DFT results

compound	symmetry	system	theory	result	lab value
orthorhombic NbW2MoSi8	Cmmm	-1.5% (100) biaxial strain	r²SCAN	unit-cell parameter a 4.584 Å; b 7.778 Å; lattice constant c 8.982 Å; density 8.102 g/cc; average nearest-neighbor distance ⟨dNN⟩ 2.580 Å; smallest first-neighbour distance of silicon 2.571 Å	-
orthorhombic S	Pmma	-	PBEsol	bulk modulus K 31 GPa	S (orthorhombic, Fddd): bulk modulus 7.7 GPa
Al4SeS3	P3m1	on the lattice of Ga4SeS3	PBEsol	calculated direct band gap 2.170 eV	-
CdZnSSe	P3m1	-	PBEsol0	calculated direct band gap 2.311 eV	Cd0.5Zn0.5S0.5Se0.5 (wurtzite, P63mc): band gap 2.43 eV (film, 300 K, optical transmission)
GaAl3P2As2	Pm	+0.8% uniaxial strain along [001]	GFN1-xTB (tight binding)	strain energy 0.386 meV atom⁻¹; uniaxial stress (tension positive) 0.714 GPa	-
tetragonal CdHgO2	P4/mmm	-	PBE	electronic DOS in a window of about ±0.2 eV centered on the Fermi energy 0.170 states/eV per atom; mean Fermi speed 3.449 10⁵ m/s	-
tetragonal CoAl3	P4/mmm	uniaxial strain ∥ [100]: +2.4%	r²SCAN	electronic DOS in a window of about ±0.2 eV centered on the Fermi energy 0.438 states/eV per atom; mean Fermi speed 5.795 10⁵ m/s; strain energy 5.001 meV atom⁻¹; uniaxial stress (tension positive) 4.670 GPa	-
MgCr2S4	Fd-3m	at 5 GPa	vdW-DF-cx	net magnetic moment μ 0.9 μB/atom	-